Computed values

With PET-MAD-S 1.6 (machine-learned potential), we obtain for trigonal Sc2GaN3 in P3m1 a volume per atom of 13.3 A^3/atom.

With r2SCAN+D3(BJ), we obtain for Mo3WS8 in Imm2 a volume per atom of 17.9 A^3/atom.

Calculations on rhombohedral ZrTiO4 (zirconium titanate) in R-3m (at a pressure of 3 GPa) with PET-OMAD-S (machine-learned potential) yield a volume per atom of 9.8 A^3/atom.

With PET-OMAD-S (machine-learned potential), we obtain for rhombohedral SrAl2ZrO6 in R32 a volume per atom of 10.2 A^3/atom.

With PET-OMat-S (machine-learned potential), we obtain for rock-salt silver monochloride (+2% equibiaxial strain in (001)) a volume per atom of 22.3 A^3/atom. As measured, unstrained AgCl (Fm-3m) has a volume of 21.33 Å³/atom (diffraction).

Calculations on trigonal Ge5Si3 in P3m1 (uniaxially strained by +3.6% along [1-100]) with GFN1-xTB (tight binding) yield a volume per atom of 23.8 A^3/atom.

With SevenNet-0 (machine-learned potential), we obtain for rhombohedral V2GeSn in R3m a volume per atom of 19.4 A^3/atom.

Calculations on triclinic V2O5 (divanadium pentoxide) in P-1 with PBE+D3(BJ) yield a volume per atom of 13.1 A^3/atom. As measured, V2O5 (Pmmn) has a volume of 12.65 Å³/atom (diffraction).

With GGA-PBEsol, we obtain for Sn4SeSTe2 in P4/mmm a volume per atom of 28.3 A^3/atom.

With PET-OMAD-S (machine-learned potential), we obtain for orthorhombic SnBi2Te4 in Fmmm a volume per atom of 33.9 A^3/atom.

With r²SCAN, we obtain for rutile (titanium(IV) oxide) (+0.75% equibiaxial strain in (001)) a volume per atom of 10.6 A^3/atom. As measured, unstrained TiO2 (P42/mnm) has a volume of 10.40 Å³/atom (diffraction).

Calculations on rhombohedral ZrV4N5 in R-3m with MACE-MPA-0 (machine-learned potential) yield a volume per atom of 9.3 A^3/atom.

With GGA-PBEsol, we obtain for cubic SrEuTi2O6 in Fm-3m a volume per atom of 11.7 A^3/atom.

Calculations on 8H-carborundum with GGA-PBEsol yield a volume per atom of 10.4 A^3/atom. In the lab, it shows a volume of 10.34 Å³/atom (8-layer polytype, diffraction).

With GGA-PBE, we obtain for rock-salt indium mononitride a volume per atom of 13.0 A^3/atom. Experiment gives InN (P63mc) a volume of 15.39 Å³/atom (diffraction).

Calculations on hexagonal CaIn2 in P63/mmc with MACE-MPA-0 (machine-learned potential) yield a volume per atom of 27.2 A^3/atom.

With MACE-MPA-0 (machine-learned potential), we obtain for monoclinic In2GaPAs2 in Cm (uniaxially strained by +1% along [001]) a volume per atom of 26.7 A^3/atom.

With GGA-PBE, we obtain for rhombohedral Cd2SnGeO6 in R3 (+1% equibiaxial strain in (0001)) a volume per atom of 12.0 A^3/atom.

With EAM (force field), we obtain for orthorhombic TiTa in Cmmm (uniaxially strained by -0.8% along [100]) a volume per atom of 17.8 A^3/atom.

Calculations on Hf2TiNb3N6 in P3m1 with PET-OMAD-S (machine-learned potential) yield a volume per atom of 10.6 A^3/atom.

With DFT-LDA, we obtain for CdHgSSe in P3m1 (-1% biaxial strain in the (0001) plane) a volume per atom of 25.7 A^3/atom.

Calculations on FeSb in P63/mmc (spins alternating (0001) planes) with GGA-PBEsol yield a volume per atom of 16.5 A^3/atom.

Calculations on orthorhombic CsInSe in Cmcm with GGA-PBEsol yield a volume per atom of 36.5 A^3/atom.

Calculations on tetragonal Al2SbBi in P4mm with PBE+D3(BJ) yield a volume per atom of 26.6 A^3/atom.